formula & space group & system & theory & remark & result & measured \\
\hline
thortveitite (Sc2Si2O7) & C2/m & - & GGA-PBEsol & - & unit-cell parameter a 6.479 Å; unit-cell edge length b 8.488 Å; lattice parameter c 4.695 Å & a = 6.503, b = 8.498, c = 4.682 Å (structure refinement, on the paper's own axes) \\
Ni$_7$CoSi$_2$Ge$_2$ & Pm & iron dopant on a nickel site (next to 1 Co, 1 Ge, 7 Ni and 4 Si), 1 out of 14 & r²SCAN & - & unit-cell parameter a 5.024 Å; unit-cell edge length b 3.698 Å; lattice parameter c 7.133 Å; doped-site bond distance d$_{avg}$, averaged over the 13 nearest neighbours 2.529 Å; relative change in volume per atom -0.335 % & - \\
Hf2Al2Si2C5 & R3m & - & r²SCAN & - & unit-cell parameter a 3.260 Å; lattice parameter c 40.46 Å & - \\
Ni$_3$Pd$_3$CoMn & P4mm & - & GGA-PBEsol & - & unit-cell parameter a 3.700 Å; lattice parameter c 7.244 Å & - \\
AlY$_2$LaO$_6$ & Pmn2$_1$ & scandium dopant on a lanthanum site, 1 out of 4 & r²SCAN & - & unit-cell parameter a 9.047 Å; unit-cell edge length b 5.515 Å; lattice parameter c 5.502 Å; doped-site bond distance d$_{avg}$, averaged over the 5 nearest neighbours 2.087 Å; relative change in volume per atom -1.362 % & - \\
Sc3RuAl2 & P4/mmm & - & r²SCAN & - & unit-cell parameter a 3.314 Å; lattice parameter c 9.981 Å & - \\
1T-NbS2 & P-3m1 & Sb substituting for S, 1 in 18 & r2SCAN+D3(BJ) & - & unit-cell parameter a 3.376 Å; lattice parameter c 5.905 Å; doped-site bond distance d$_{avg}$, averaged over the 3 nearest neighbours 2.835 Å; relative change in volume per atom 0.825 % & - \\
Zn$_3$Cu$_2$Pt & P$\bar{3}$m1 & mercury dopant on a zinc site (next to 7 Cu, 1 Pt and 6 Zn), 1 out of 18 & r²SCAN & - & unit-cell parameter a 4.238 Å; lattice parameter c 10.34 Å; doped-site bond distance d$_{avg}$, averaged over the 14 nearest neighbours 2.809 Å; relative change in volume per atom 1.581 % & - \\
Al$_3$RhRu$_2$ & P4/mmm & - & r²SCAN & - & unit-cell parameter a 2.978 Å; lattice parameter c 8.949 Å & - \\
Pd3Au3Ag3InSn5 & R3 & - & r²SCAN & doubtful: the k-mesh, or the interpolation on it, may be too coarse & unit-cell parameter a 7.837 Å; lattice parameter c 17.36 Å & - \\
PbSr$_4$O$_5$ & I4 & bismuth dopant on a lead site, 1 out of 4 & r²SCAN & - & unit-cell parameter a 8.111 Å; lattice parameter c 5.277 Å; d$_{avg}$ (doped site to nearest atom) 2.267 Å; relative change in volume per atom 0.176 % & - \\
Y4CSeS2 & P2/m & P substituting for Se, 16.7% P & r²SCAN & - & unit-cell parameter a 6.726 Å; unit-cell edge length b 3.841 Å; lattice parameter c 6.822 Å; doped-site bond distance d$_{avg}$, averaged over the 6 nearest neighbours 2.727 Å; relative change in volume per atom -0.241 % & - \\
TaPO$_5$ & P4/nmm & arsenic dopant on a phosphorus site, 1 out of 8 & r²SCAN & - & unit-cell parameter a 6.482 Å; lattice parameter c 3.996 Å; doped-site bond distance d$_{avg}$, averaged over the 4 nearest neighbours 1.658 Å; relative change in volume per atom 0.900 % & - \\
CdAs$_2$ & I4$_1$22 & manganese dopant on a cadmium site, 1 out of 16 & r²SCAN & - & unit-cell parameter a 8.039 Å; lattice parameter c 4.693 Å; doped-site bond distance d$_{avg}$, averaged over the 4 nearest neighbours 2.649 Å; relative change in volume per atom -0.640 % & - \\
Al3PAs2 & Imm2 & - & r²SCAN & - & unit-cell parameter a 3.965 Å; unit-cell edge length b 11.89 Å; lattice parameter c 5.606 Å; crystallographic density D$_x$ 3.288 g cm⁻³; average nearest-neighbor distance 2.401 Å; smallest interatomic separation 2.374 Å & - \\
AlGaAsSb & R3m & zinc dopant on a gallium site (next to 4 As), 1 out of 8 & r²SCAN & - & unit-cell parameter a 4.165 Å; lattice parameter c 41.24 Å; doped-site bond distance d$_{avg}$, averaged over the 4 nearest neighbours 2.493 Å; relative change in volume per atom -0.508 % & - \\
Co5NiGe2Si4 & Pmm2 & Fe substituting for Ni, 1 in 4 & r²SCAN & - & unit-cell parameter a 3.940 Å; unit-cell edge length b 3.939 Å; lattice parameter c 8.556 Å; doped-site bond distance d$_{avg}$, averaged over the 13 nearest neighbours 2.563 Å; relative change in volume per atom -0.164 % & - \\
SrCaAg6 & Pmm2 & - & r²SCAN & - & unit-cell parameter a 4.727 Å; unit-cell edge length b 6.564 Å; lattice parameter c 5.904 Å; crystallographic density D$_x$ 7.023 g cm⁻³; average nearest-neighbor distance 2.929 Å; mean bond length at the Ag site for 6-fold coordination 2.861 Å & - \\
CsCd$_4$P$_2$Bi & C2/m & - & GGA-PBEsol & - & unit-cell parameter a 7.715 Å; unit-cell edge length b 4.455 Å; lattice parameter c 13.38 Å; crystallographic density D$_x$ 6.279 g cm⁻³; average nearest-neighbor distance 2.755 Å; mean bond length at the Cs site for 12-fold coordination 3.780 Å & - \\
SnGe$_{11}$ & P1 & aluminum dopant on a germanium site (site 9 of 11), 1 out of 33 & r²SCAN & - & unit-cell parameter a 4.061 Å; unit-cell edge length b 8.145 Å; lattice parameter c 9.118 Å; doped-site bond distance d$_{avg}$, averaged over the 4 nearest neighbours 2.482 Å; relative change in volume per atom 0.124 % & - \\
Ni$_3$PdCo$_3$ & R3 & - & r²SCAN & - & unit-cell parameter a 6.657 Å; lattice parameter c 6.184 Å & - \\
IrP2 & P21/c & Sb substituting for P (site 2 of 2), 6.25% Sb & r²SCAN & - & unit-cell parameter a 5.833 Å; unit-cell edge length b 5.862 Å; lattice parameter c 5.923 Å; doped-site bond distance d$_{avg}$, averaged over the 4 nearest neighbours 2.512 Å; relative change in volume per atom 2.886 % & - \\
Ru4NiGe5 & C2/m & - & r²SCAN & - & unit-cell parameter a 12.63 Å; unit-cell edge length b 4.260 Å; lattice parameter c 5.212 Å; crystallographic density D$_x$ 10.15 g cm⁻³; average nearest-neighbor distance 2.574 Å; ∠(a, c) of the conventional cell 105.4 degrees & - \\
YSc5InN7 & R3m & Pb substituting for Sc (site 2 of 5), 1 in 15 & r²SCAN & - & unit-cell parameter a 3.269 Å; lattice parameter c 55.53 Å; doped-site bond distance d$_{avg}$, averaged over the 6 nearest neighbours 2.442 Å; relative change in volume per atom 1.847 % & - \\
stannite-type ZnCu$_2$SiTe$_4$ & - & tin dopant on a tellurium site, 1 out of 16 & r²SCAN & - & unit-cell parameter a 5.963 Å; lattice parameter c 11.97 Å; doped-site bond distance d$_{avg}$, averaged over the 4 nearest neighbours 2.597 Å; relative change in volume per atom 0.024 % & - \\
Al$_3$AsSb$_2$ & I$\bar{4}$m2 & - & r²SCAN & - & unit-cell parameter a 4.251 Å; lattice parameter c 18.03 Å & - \\
L12 AgPt$_3$ & Pm$\bar{3}$m & rhodium dopant on a silver site, 1 out of 8 & r²SCAN & - & unit-cell parameter a 3.961 Å; doped-site bond distance d$_{avg}$, averaged over the 12 nearest neighbours 2.769 Å; relative change in volume per atom -0.576 % & - \\
CoY$_2$S$_2$Te$_2$O$_{14}$ & P$\bar{1}$ & lutetium dopant on an yttrium site, 1 out of 4 & r²SCAN & - & unit-cell parameter a 5.247 Å; unit-cell edge length b 7.789 Å; lattice parameter c 8.061 Å; doped-site bond distance d$_{avg}$, averaged over the 8 nearest neighbours 2.350 Å; relative change in volume per atom -0.697 % & - \\
La2Si2O7 & P1 & Se substituting for O (site 1 of 14), 1 in 28 & HSE & - & unit-cell parameter a 6.752 Å; unit-cell edge length b 7.114 Å; lattice parameter c 7.128 Å; d$_{avg}$ (doped site to nearest atom) 2.178 Å; relative change in volume per atom 3.280 % & - \\
CuBS2 & I-42d & Te substituting for Cu, 1 in 8 & r²SCAN & - & unit-cell parameter a 5.137 Å; lattice parameter c 8.934 Å; relative change in volume per atom 4.760 % & - \\
Rb2NaHoF6 & I4/m & Y substituting for Ho, 1 in 4 & GGA-PBEsol & - & unit-cell parameter a 6.213 Å; lattice parameter c 8.921 Å; doped-site bond distance d$_{avg}$, averaged over the 6 nearest neighbours 2.158 Å; relative change in volume per atom -0.013 % & - \\
Al$_2$W$_3$NbN$_6$ & P1 & - & r²SCAN & - & unit-cell parameter a 5.225 Å; unit-cell edge length b 5.225 Å; lattice parameter c 6.578 Å & - \\